formula	symmetry	case	functional	remark	result	measured
CuLiH2	R-3m, #166	initial structure: R-3m	DFT-LDA	doubtful: it includes the strain energy of another functional's geometry	E_form -0.17 eV per atom	-
NiAs-type NiTe	-	-	GGA-PBEsol	-	V/N 17.7 A^3/atom	volume 18.45 Å³/atom (diffraction)